triclinic Bi2In2S5O (P1), -1.5% (010) biaxial strain
functional: PBEsol
energy relative to the unstrained structure: 2.906 meV atom⁻¹
mean in-plane stress σ∥ (positive = tensile): -1.362 GPa

tetragonal La3RuZn2 (P4/mmm), (001) plane strained biaxially by -2.4%, remaining dimensions unchanged
functional: HISS
softest optical mode frequency at q = 0 (negative if unstable): 59.67 1/cm

SrMgZn2H4F4 (Cmmm)
functional: GLLB-SC
reciprocal of the direction-averaged inverse hole effective mass: 1.902 m0

SnGe (F-43m), +1.5% biaxial strain in the (001) plane
functional: PET-OMat-S (machine-learned potential)
atomic volume: 30.4 Å^3/atom

tetragonal CaRhNiSi2 (I-4m2)
functional: HSEsol
calculated bandgap: 0.00 eV

2H-SnS2 (P-3m1), +1.6% biaxial strain in the (10-10) plane
functional: HSE06+D3
remark: without LO-TO splitting
highest phonon wavenumber at q = 0 (without LO–TO splitting): 351 1/cm
experiment: unstrained SnS2 (P-3m1): highest zone-centre phonon = 339 cm⁻¹ (single crystal, room-temperature far-infrared reflectivity)

ZnBiCl (Cmcm)
functional: r²SCAN+D3(BJ)-ATM
remark: doubtful: the gap is so narrow that the bands may be crossed or inverted
calculated lowest direct bandgap: 0.244 eV

monoclinic K3RbAg2Bi2 (Pm)
functional: r²SCAN
atomic volume: 36.8 Å^3/atom